DFT results

LaCuSi3 [I4mm] was studied in vdW-DF2, where its heat of formation equals -0.18 eV per atom. Ga3In2P4Sb [Cm] (on the lattice of Ga3In2As4Sb) was studied in r2SCAN meta-GGA, where its frequency of the lowest Γ-point optical mode (negative values denote imaginary frequencies) equals 60.11 cm-1. Within GGA-PBEsol, Y2Cu2Te3S [Cm] is found to have a Voigt–Reuss–Hill shear modulus of 30.92 GPa, an E_Hill of 79.72 GPa, a highest Γ-point phonon frequency of the simulation cell of 303.4 cm-1, an energy relative to the composition-weighted average of YCuS2 and YCuTe2 in their P3m1 forms of 39.03 meV atom⁻¹, a polycrystalline Poisson's ratio ν (Hill average) of 0.289 and a polycrystalline longitudinal sound velocity of 4.142 km/s. Measurements on Y2AlSi2 (Immm) find a volume of 20.17 Å³/atom (diffraction). Y2AlSi2 [C2/m] was studied in PET-OMAD-S (machine-learned potential), where its V/N equals 19.8 Å3/atom. Within r2SCAN meta-GGA, In3P2As [P-3m1] (+1% uniaxial strain along [0001], other dimensions held) is found to have a resistivity ρ at 300 K of 52.8 μΩ-cm. VO2 [Pnnm] (on the lattice of MnO2) was studied in r2SCAN meta-GGA, where its net magnetic moment μ equals 0.33 μB per atom. Within HLE16, HfSiGe2O8 [P2/m] is found to have an electron effective mass of 0.47 mₑ. Within r2SCAN meta-GGA, Ta2Si3C5 [P3m1] (-2.25% uniaxial strain along [0001], other dimensions held) is found to have a frequency of the lowest Γ-point optical mode (negative values denote imaginary frequencies) of 65.06 cm-1. As measured, BaIn2O4 (P21/c) has a volume of 14.68 Å³/atom (diffraction). BaIn2O4 [I41/amd] was studied in rev-vdW-DF2, where its V/N equals 16.3 Å3/atom. Cu2HgSnS2Se2 [C2] was studied in r2SCAN meta-GGA, where its calculated electronic band gap equals 0.00 eV. Sc2AuAl3 [R-3m] was studied in r2SCAN meta-GGA, where its near-Fermi-level density of states (DOS, window half-width ≈ 0.2 eV) equals 0.730 states/eV per atom, its free-carrier plasma energy averaged over all directions equals 4.820 eV, its Drude ħω_p (ab-plane component) equals 4.545 eV, its Drude plasma frequency for light polarized along c equals 5.327 eV, its directionally averaged resistivity–mean free path product equals 10.40 10⁻¹⁶ Ω m² and its product of resistivity and electron mean free path in the ab plane equals 11.93 10⁻¹⁶ Ω m². Ag3Al [I4/mmm] was studied in GGA-PBEsol, where its V/N equals 16.2 Å3/atom. RbK2I3 [P-3m1] was studied in PET-OMat-S (machine-learned potential), where its frequency of the lowest Γ-point optical mode (negative values denote imaginary frequencies) equals 35.57 cm-1. HfZr2Se3Te3 [P3m1] (at 4.5 GPa) was studied in rVV10, where its V/N equals 25.7 Å3/atom. Ti2Sn3S4Se6 [P3m1] was studied in HSE03, where its calculated Eg (direct) equals 0.343 eV. Within mTASK, KO [P42/mnm] is found to have a calculated electronic band gap of 5.22 eV. LiFeCl4 [I-4] was studied in r2SCAN meta-GGA, where its net magnetic moment μ equals 0.83 μB per atom. Experiment gives unstrained BaSi2 (P-3m1) a volume of 25.20 Å³/atom (diffraction). Within rMS-RPBEl, EuGe2-type BaSi2 (-2.4% uniaxial strain along [11-20]) is found to have a V/N of 25.4 Å3/atom. In the lab, unstrained Ti2Sn (hP6, P63/mmc) shows a = 4.65 Å. Within r2SCAN meta-GGA, Ti2Sn [P63/mmc] (-3% biaxial strain in the (0001) plane) is found to have a cell parameter a of 4.588 Å, a c-axis lattice parameter of 5.686 Å, a density of 6.872 g/cm³, a mean nearest-neighbour distance of 2.713 Å, a shortest Ti–neighbor distance in the first coordination shell of 2.649 Å and a longest center-to-vertex distance in the Ti coordination polyhedron of 3.006 Å. Within BLYP, Sc3In2N5 [R-3m] (remark: doubtful: it includes the strain energy of another functional's geometry) is found to have a heat of formation of -1.14 eV per atom. NiGaF6 [R-3] was studied in SCAN+rVV10 (remark: doubtful: it includes the strain energy of another functional's geometry), where its heat of formation equals -2.40 eV per atom. Within DD-r2SCANH, ScF3 [Pm-3m] is found to have a calculated electronic band gap of 13.01 eV. Pb3Si5 [R3m] was studied in GGA-PBEsol, where its heat of formation equals 0.42 eV per atom. Within r2SCAN+rVV10, LiSb3O4Cl2 [Amm2] (+3% biaxial strain in the (100) plane, other dimensions held) is found to have a strain energy per atom of 13.28 meV atom⁻¹ and an average in-plane stress (tensile positive) of 4.006 GPa.